rev-vdW-DF2 run on B1 zinc monosulfide finished: cell volume per atom = 16.4 Å3/atom [lab value: ZnS (4-layer polytype, P63mc): volume = 19.81 Å³/atom (diffraction)]